DFT results

Compound	Space group	System	Theory	Remark	Computed E$_{g}$^dir [eV]	measured
ordered In$_{0.5}$Al$_{0.5}$P	-	(11$\bar{2}$0)-cut slab, about 8 Å thick ({110} on the underlying cubic axes), with Sb for the outermost P	HSE03	-	1.899	-
(11$\bar{2}$0)-oriented Mg$_{2}$PCl surface	P3m1	7.9 Å film	DFT-PBE	-	1.519	-
(100)-oriented Si$_{2}$CN$_{4}$ surface	Aea2	5.5 Å film	PBE+D3	-	3.694	-
AlB$_{5}$N$_{6}$	Cm	-	rev-vdW-DF2	-	2.873	-
Ir2SbAsS2	P21	(001) surface, 17.7 Å film	PBE0@PBE	-	1.757	-
MoTe$_{4}$Br	P$\bar{1}$	isolated sheet, 1 layer	rVV10	-	1.016	-
BiSbSe$_{2}$Te	C2/m	isolated sheet, 2 layers	PBE+D3	-	0.569	bulk BiSbSe2Te (tetradymite solid solution, R-3m): band gap 0.3 eV (77 K, scanning tunneling spectroscopy)
(100)-oriented ordered HgS$_{0.2}$Te$_{0.8}$ surface	Imm2	6.8 Å film	PBE+D3	-	1.189	-
monoclinic InGaO3	C2/m	(100) surface, 6.4 Å film	r2SCANh	-	3.453	bulk InGaO3 (β-Ga2O3 type, C2/m): band gap 3.3 eV (approximate)
(001)-oriented lead iodide surface	P4$_{2}$/mnm	9.5 Å film	DFT-PBEsol	-	2.219	bulk PbI2 (P-3m1): band gap 2.32 eV (298 K, direct)
InAlN2	P3m1	(11-20) surface, 5.0 Å film	DFT (r2SCAN)	-	0.922	Al0.5In0.5N (alloy, wurtzite, P63mc): optical gap 2.56 eV (film, sputtered on sapphire, degenerate n-type 10^20-10^21 cm-3, Burstein-Moss shifted)
Hf$_{2}$TiS$_{6}$	C2/m	isolated sheet, 2 layers	rev-vdW-DF2	-	0.529	-
(111)-oriented antifluorite lithium sulfide surface	-	6.6 Å film	revPBE+D3(BJ)	-	3.735	-
PbSnSSe	R3m	(11-20) surface, 8.4 Å film	PBE0@PBE	-	2.159	-
Na$_{2}$BiSbO$_{4}$	C2	-	hybrid DFT (HSE06)	-	2.030	-
BiSbTe3	R3m	-	r2SCAN+D3(BJ)	-	0.241	-
(110)-oriented zinc-blende Si$_{0.5}$Ge$_{0.5}$ surface	-	11.8 Å film, hydrogen-capped	HSE06@PBE	-	1.576	-
(110)-oriented zinc-blende boron phosphide surface	F$\bar{4}$3m	20.9 Å film	rSCAN	-	1.697	BP (F-43m): smallest direct gap 4.25 eV (film, photo- and electroreflectance)
NaLi2Sc3N3Cl3	Cm	(010) surface, 15.0 Å film	DFT-PBEsol	-	2.931	-
ordered SnS$_{1.5}$Se$_{0.5}$	Pm	-	DFT (LDA)	-	0.645	-
Al2AsP	Pmc21	-	HSE06@PBE	-	2.472	-
HfSnS$_{4}$	P2/m	-	r2SCAN+D3(BJ)	-	1.152	-
(11$\bar{2}$0)-oriented ordered Mg$_{0.5}$Zn$_{0.5}$Te surface	P3m1	4.4 Å film	HSE06@PBE	-	3.607	-
(100)-oriented TiPtSiGe surface	Pmn2$_{1}$	3.6 Å film	DFT-PBE	doubtful: the gap is so narrow that the bands may be crossed or inverted	0.102	-